Simulation summary

LDA predicts that orthorhombic AlAsO4 (space group Cmmm) (compare: structure) has a V_LDA of 8.78 Å^3/atom and a LDA-calculated formation enthalpy ΔHf at 0 K of -2.353 eV/atom. In experiments on AlAsO4 (P3121), the volume is 13.66 Å³/atom (diffraction) and the formation enthalpy is -1431.1 kJ/mol (298.15 K).
PBEsol gives YRh2Zn3 (space group Cmm2) a ΔHf of -0.5 eV/atom.
r2SCAN gives trigonal CaAl2Si2 (calcium aluminum silicide) (space group P-3m1) a density of 2.37 g/cc, an energy above the convex hull of competing phases of -69 meV per atom and a N(EF) of 0.09 per eV per atom.
rev-vdW-DF2 gives rhombohedral PbSb2S4 (space group R-3m) a density of 5.49 g/cc and an energy above the convex hull of competing phases of 42 meV per atom. Experiment gives PbSb2S4 (zinckenite, P63) a density of 5.21 g/cm³ (natural mineral, specific gravity).
r2SCAN predicts that monoclinic intermetallic YbGa4 (space group C2/m) has a net magnetization of 0.0 μB/atom.
r2SCAN gives tetragonal intermetallic SmCo2Be2 (space group I4/mmm) (remark: 4f moments left out) a net magnetization of 0.0 μB/atom.
r2SCAN with the coupling to phonons predicts that orthorhombic intermetallic Sr2GaSn (space group Amm2) has a r2SCAN Sommerfeld coefficient of 3.63 mJ/(mol K²).
r2SCAN gives tetragonal intermetallic PtCd3 (space group I4/mmm) a density of 11.97 g/cc, an energy above the convex hull of competing phases of 53 meV per atom, a cohesive energy of the solid of 2.47 eV/atom and a N(EF) of 0.28 per eV per atom.
PBEsol, at 300 K with vibrations gives orthorhombic GdCo2B6 (gadolinium cobalt boride) (space group Immm) a mean atomic volume at T = 300 K from the PBEsol functional with lattice vibrations of 8.80 Å^3/atom.
r2SCAN predicts that NbOsSb (space group F-43m) has a density of 11.28 g/cc, an energy above the convex hull of competing phases of -138 meV per atom and a cohesive energy of the solid of 6.05 eV/atom.
HSE06 predicts that Cs2NaInF6 double perovskite has a calculated minimum direct band gap of 7.78 eV, a density of 4.76 g/cc and an energy above the convex hull of competing phases of -32 meV per atom. Measurements on Cs2NaInF6 (Fm-3m) find a density of 4.87 g/cm³ (K2NaCrF6 type, X-ray density).
r2SCAN with independent particles and HSE06's gap, at long wavelengths predicts that rhombohedral RbBrF6 (space group R-3m) has an IPA birefringence Δn(0) in the static limit of 0.017 and a zero-frequency IPA refractive index n(0) of 1.70.